How well do first-principles methods describe beta-W-type Nb3In?

### Volume
| source | value | notes |
|---|---|---|
| r2SCAN+SOC | 18.7 Å³/atom | calculated |
| r2SCAN | 18.68 Å³/atom | calculated |
| BLYP | 19.68 Å³/atom | calculated |
| SevenNet-l3i5 (machine-learned potential) | 19.04 Å³/atom | calculated |
| TPSS | 18.57 Å³/atom | calculated |
| AM05 | 18.12 Å³/atom | calculated |
| MACE-MPA-0 (machine-learned potential) | 18.91 Å³/atom | calculated |
| WC | 18.26 Å³/atom | calculated |
| LAK | 19.93 Å³/atom | calculated |
| LDA | 17.68 Å³/atom | calculated |
| HSE06 | 18.41 Å³/atom | calculated |
| PBEsol | 18.18 Å³/atom | calculated |
| SG4 | 18.22 Å³/atom | calculated |
| PBE | 18.78 Å³/atom | calculated |
| lab | 18.64 Å³/atom | diffraction |

### Band gap
| source | value | notes |
|---|---|---|
| MS1 | 0.00 eV | calculated |
| SG4 | 0.00 eV | calculated |
| MS-B86bl | 0.00 eV | calculated |
| r2SCAN | 0.00 eV | calculated |
| RPBE | 0.00 eV | calculated |
| vdW-DF-C09 | 0.00 eV | calculated |
| LDA | 0.00 eV | calculated |
| PW91 | 0.00 eV | calculated |
| PBE | 0.00 eV | calculated |
| optB88-vdW | 0.00 eV | calculated |
| SCAN | 0.00 eV | calculated |
| PBEsol | 0.00 eV | calculated |
| MS2 | 0.00 eV | calculated |
| HSE06 | 0.00 eV | calculated |
| lab | 0 eV | a metal, no gap |

### Lattice constant a
| source | value | notes |
|---|---|---|
| r2SCAN | 5.307 Å | calculated |
| PBEsol | 5.259 Å | calculated |
| PBE | 5.316 Å | calculated |
| lab | 5.303 Å | A15 |